{"compound": "ZrN(11-20) slab", "space_group": "No. 194", "system": "d_slab = 11.1 Å", "method": "PBEsol", "surface formation energy [J m⁻²]": 2.77}
{"compound": "ordered BaZr0.5Ti0.5O3", "space_group": "No. 225", "method": "PBE", "ε_s": 266.1}
{"compound": "Cu2Au7Zn3", "space_group": "No. 189", "method": "PET-OMAD-S (machine-learned potential)", "S-wave velocity of the polycrystalline material [km s⁻¹]": 1.299, "elastic Debye temperature θ_D [K]": 176.0}
{"compound": "BaCeO2F2", "space_group": "No. 160", "method": "PBE", "elastic tensor component C33 [GPa]": 142.7, "elastic tensor component C44 [GPa]": 47.13, "Poisson's ratio (Voigt–Reuss–Hill average)": 0.349, "longitudinal acoustic velocity (polycrystalline average) [km s⁻¹]": 4.806, "S-wave velocity of the polycrystalline material [km s⁻¹]": 2.313, "elastic Debye temperature θ_D [K]": 302.3}
{"compound": "IrNiSi2", "space_group": "Pmc21", "system": "(010) surface, 6.0 Å film", "method": "PBE", "workfunction [eV]": 4.80}
{"compound": "CuPt-ordered InP0.5As0.5(11-20) slab", "system": "d_slab = 8.5 Å", "method": "PBEsol", "EA [eV]": 4.01}
{"compound": "Ga3P2Sb(010) slab", "space_group": "No. 44", "system": "d_slab = 6.1 Å", "method": "HSE06", "IP [eV]": 4.76}
{"compound": "Ti2HfVGe4Si4", "space_group": "No. 21", "method": "PET-MAD-S 1.6 (machine-learned potential)", "S-wave velocity of the polycrystalline material [km s⁻¹]": 3.779, "elastic Debye temperature θ_D [K]": 504.1}
{"compound": "orthorhombic NiGe(001) slab", "space_group": "No. 62", "system": "d_slab = 11.7 Å", "method": "MACE-MPA-0 (machine-learned potential)", "surface formation energy [J m⁻²]": 1.24}
{"compound": "H2NiO2", "space_group": "P-3m1", "system": "under +0.75% of biaxial strain in the (0001) plane", "method": "rev-vdW-DF2", "maximum site-projected spin moment [Bohr magnetons]": 1.588, "experimental value": "unstrained H2NiO2 (beta, brucite type, P-3m1): ordered moment 2 μB (powder, for Ni, neutron diffraction)"}
{"compound": "SnGeO4", "space_group": "I41/a", "system": "(001) surface, 5.5 Å film", "method": "PBE", "average distance from each atom to its closest neighbor [Å]": 1.853, "slab thickness d between the centres of the outermost atoms [Å]": 4.623, "shortest interatomic distance [Å]": 1.809}
{"compound": "Al3Sb2P", "space_group": "No. 36", "method": "MACE-MPA-0 (machine-learned potential)", "volume per atom [Å^3/atom]": 26.3}
{"compound": "PtAs2(001) slab", "space_group": "No. 12", "system": "d_slab = 11.0 Å", "method": "PBEsol", "density of states within about 0.2 eV of the Fermi energy [states/eV per atom]": 0.422}
{"compound": "GeSc2Te4(100) slab", "space_group": "No. 119", "system": "d_slab = 5.8 Å", "method": "PBE", "remark": "doubtful: it includes the strain energy of another functional's geometry", "surface formation energy [J m⁻²]": 0.14}
{"compound": "2H-ZnS(10-10) slab", "system": "d_slab = 16.7 Å", "method": "PBE", "EA [eV]": 3.86, "experimental value": "ZnS (phase not stated): electron affinity 3.9 eV (300 K)"}
{"compound": "CoNiSi", "space_group": "Pnma", "system": "(010) surface, 3.6 Å film", "method": "PBE", "remark": "doubtful: it includes the strain energy of another functional's geometry", "surface formation energy [J m⁻²]": 2.11}